Simulation summary

Ca3InFeO6 (No. 167)
functional: PBE+U
atomic volume: 13 Å³ per atom

TlNbCGe (No. 160)
functional: PBE
atomic volume: 22 Å³ per atom

KSbO2 (No. 166)
functional: PBE
atomic volume: 17 Å³ per atom

Cr6RuIrN2 (No. 123)
functional: SevenNet-l3i5 (machine-learned potential)
atomic volume: 11 Å³ per atom

W3VSe8 (No. 156)
functional: PBE+D3(BJ)
atomic volume: 20 Å³ per atom

Na3As (sodium arsenide) (No. 194)
functional: CHGNet 0.3.0 (machine-learned potential)
atomic volume: 26 Å³ per atom
expt.: volume 25.17 Å³/atom (diffraction)

Sr2FeSbO6 (No. 12)
functional: PBE+U
atomic volume: 13 Å³ per atom

HfCl4 (P2/c)
functional: LDA
atomic volume: 25 Å³ per atom
expt.: volume 27.35 Å³/atom (diffraction)

NaCuH2S2 (No. 49), (010) biaxial strain, ε = +0.5%
functional: PET-OMat-S+D3(BJ) (machine-learned potential)
remark: doubtful: it relaxed to a cell whose proportions differ from the given one's by over 8%
atomic volume: 15 Å³ per atom

rutile SnO2 (P42/mnm)
functional: AM05
atomic volume: 12 Å³ per atom
expt.: volume 11.92 Å³/atom (diffraction)

In2NAs (P-4m2)
functional: PBEsol
atomic volume: 21 Å³ per atom

GeSi2O6 (C222), +1% biaxial strain in the (001) plane
functional: LDA
atomic volume: 15 Å³ per atom

Sr6V3MnO14 (Amm2)
functional: PBE+U
atomic volume: 13 Å³ per atom

Be2TiGeO6 (No. 146)
functional: MACE-MPA-0 (machine-learned potential)
atomic volume: 10 Å³ per atom

Ba2SrTi3O9 (No. 65), (001) biaxial strain, ε = -1%
functional: PBEsol
atomic volume: 12 Å³ per atom

PtAgCuAl (No. 47)
functional: SevenNet-l3i5 (machine-learned potential)
atomic volume: 15 Å³ per atom